Simulation summary

Within GGA-PBEsol, MoLaN3 [Pmc2_1, orthorhombic] (under uniaxial strain of -0.8% in the [010] direction) (remark: without LO-TO splitting) is found to have a top optical phonon of 918 cm-1. K2Na2TiTe4 [C222] (-2% biaxial strain in the (100) plane) was studied in r²SCAN (remark: without LO-TO splitting), where its top optical phonon equals 292 cm-1. Within HSE06, VCsTe3 [C222_1, orthorhombic] (remark: without LO-TO splitting) is found to have a top optical phonon of 316 cm-1. Within GGA-PBEsol, ZrCaH6 [Fm-3m, cubic] (remark: without LO-TO splitting) is found to have a top optical phonon of 1800 cm-1. In3AgSr2 [Cm, monoclinic] was studied in GGA-PBEsol (remark: without LO-TO splitting), where its top optical phonon equals 146 cm-1. ZnSrSi [P6_3/mmc, hexagonal] was studied in GGA-PBEsol (remark: without LO-TO splitting), where its top optical phonon equals 293 cm-1. Within PET-OMat-S (machine-learned potential), indium orthovanadate [Cmcm, orthorhombic] ([010], [001] shear strain component = +1.5%) (remark: without LO-TO splitting) is found to have a top optical phonon of 896 cm-1. In experiments on unstrained InVO4 (Cmcm), the highest zone-centre phonon is 918 cm⁻¹ (Raman). Cs2GeF2Cl4 [I4/mmm, tetragonal] was studied in SevenNet-l3i5 (machine-learned potential) (remark: without LO-TO splitting), where its top optical phonon equals 530 cm-1.